First-principles data

compound; symmetry; case; lab value; method; remark; result
rhombohedral Sc-Cr-Be compound ScCr2Be6; R-3m; -; -; DFT-r2SCAN; -; "density 3.47 g/cm3; formation energy with respect to competing phases 77 meV atom⁻¹; cohesive energy 3.91 eV/atom; electronic density of states at the Fermi level N(EF) 0.09 per eV per atom"
pyrite-type nickel diselenide; Pa-3; -; -; DFT-r2SCAN; -; net spin moment 0.00 Bohr magnetons per atom
infinite-layer CaFeO2; P4/mmm; -; -; DFT-PBE; -; formation enthalpy -1.99 eV/atom
monoclinic silver gold selenide (AgAuSe3); C2/c; spin-unpolarized; -; r2SCAN+rVV10; -; "density 7.45 g/cm3; cohesive energy 2.95 eV/atom"
orthorhombic uranium molybdenum boride (U2MoB6); Pbam; compare: elements; -; DFT-PBEsol; -; "PBEsol equilibrium volume 10.52 Å^3/atom; PBEsol formation energy -0.570 eV/atom; largest atomic magnetic moment calculated with the PBEsol functional 0.00 μB"
trigonal sodium manganese nitride (Na2MnN2); P-3m1; -; -; r2SCAN+rVV10; -; net spin moment 0.48 Bohr magnetons per atom
monoclinic ZnSi(OH)6; Pc; -; -; r2SCAN+rVV10; -; theoretical minimum direct energy gap 5.45 eV
rhombohedral potassium copper antimonide (K3Cu3Sb2); R-3m; -; -; DFT-HSE06; -; "theoretical minimum direct energy gap 1.82 eV; density 3.92 g/cm3; formation energy with respect to competing phases 3 meV atom⁻¹"
hexagonal rubidium tin antimonide (RbSnSb); P6_3mc; -; -; DFT-r2SCAN; -; ε_elec from r2SCAN 9.74
orthorhombic lithium barium arsenide (LiBaAs7); Ama2; -; -; G0W0 from r2SCAN (with r2SCAN's spin-orbit coupling added); -; "theoretical minimum direct band gap (G0W0+SOC) 1.86 eV; theoretical minimum direct gap minus fundamental gap from G0W0 with spin-orbit coupling 0.24 eV"
CsZn2F5; Cc; no spin; -; DFT-PBE; -; V/N 18.7 Å^3/atom
trigonal lithium europium beryllium fluoride (LiEuBeF5); P3; -; -; DFT-r2SCAN; -; V/N 10.9 Å^3/atom
monoclinic thallium cobalt fluoride (Tl2CoF4); C2/m; -; -; r2SCAN+U; -; "density 7.70 g/cm3; formation energy with respect to competing phases -2 meV atom⁻¹"
orthorhombic BeClF; P2_12_12_1; -; -; DFT-r2SCAN; -; "density 2.13 g/cm3; formation energy with respect to competing phases 16 meV atom⁻¹; cohesive energy 4.53 eV/atom"
tetragonal calcium beryllium germanide (CaBeGe); P4/nmm; -; -; DFT-r2SCAN; -; "density 3.62 g/cm3; formation energy with respect to competing phases 66 meV atom⁻¹; cohesive energy 3.70 eV/atom; electronic density of states at the Fermi level N(EF) 0.10 per eV per atom"
rhombohedral radium lanthanum bismuth oxide (Ra2LaBiO6); R3; -; -; DFT-r2SCAN; -; theoretical energy gap 2.12 eV
Cs2NaLuI6; Fm-3m; -; -; r2SCAN+rVV10; -; V/N 43.4 Å^3/atom
Pr2NiMnO6; P21/c; -; saturation moment per atom = 0.548 μB (polycrystal, 5 K, magnetisation to 5 T); DFT-r2SCAN; 4f moments left out; net spin moment 0.50 Bohr magnetons per atom
rhombohedral chromium titanium oxide (CrTiO3); R3c; -; -; r2SCAN+rVV10; -; V/N 10.2 Å^3/atom
monoclinic BaHf(BO3)2; C2/c; -; -; DFT-PBE; -; formation enthalpy -2.86 eV/atom
monoclinic Si2NHCl6; Cm; -; -; r2SCAN+D4; -; net spin moment 0.00 Bohr magnetons per atom
tetragonal sodium palladium boride (Na2Pd4B); I4/mmm; -; -; the learned potential PET-MAD, at its own relaxed structure and not DFT's; -; "MLIP-relaxed volume 17.71 Å^3/atom; E_f (MLIP energies, MLIP-relaxed geometries) -0.098 eV/atom; formation energy with respect to competing phases, with relaxations and energies from the same ML interatomic potential 188 meV atom⁻¹"
monoclinic AsHBr2; P2_1/c; -; -; r2SCAN+D4; -; "density 3.99 g/cm3; formation energy with respect to competing phases 21 meV atom⁻¹"
RhTe6Br3; R-3; -; -; DFT-PBE; -; "density 5.35 g/cm3; formation energy with respect to competing phases 33 meV atom⁻¹; cohesive energy 2.73 eV/atom"
CePt4Al4; I4/m; -; -; DFT-r2SCAN; -; "density 9.89 g/cm3; formation energy with respect to competing phases 128 meV atom⁻¹; cohesive energy 5.57 eV/atom; electronic density of states at the Fermi level N(EF) 0.37 per eV per atom"
hexagonal chromium heminitride; -; -; bulk modulus = 275 GPa (powder, synchrotron X-ray diffraction in a diamond anvil cell); DFT-PBE; -; bulk modulus 203 GPa
cubic aluminum orthotantalate; F-43m; -; -; DFT-HSE06; -; theoretical energy gap 6.45 eV
trigonal Rb3P2Br9; P-3m1; -; -; r2SCAN+rVV10; -; net spin moment 0.00 Bohr magnetons per atom
alpha-MoCl3; C2/m; -; -; DFT-HSE06; -; electronic band gap at the HSE06 level 3.57 eV
trigonal rubidium chromium fluoride (RbCrF3); P3_121; -; -; r2SCAN+U+rVV10; -; "largest atom-resolved magnetic moment 3.11 μB; magnetisation μ0M 0.62 T; energy of the lowest non-ferromagnetic order relative to the ferromagnetic state 12 meV per magnetic atom"
tetragonal CeTi2Si2C; P4/mmm; -; -; DFT-r2SCAN; -; net spin moment 0.00 Bohr magnetons per atom
orthorhombic lithium hafnium nitride (Li2HfN2); Pmma; -; -; DFT-HSE06; -; theoretical energy gap 2.79 eV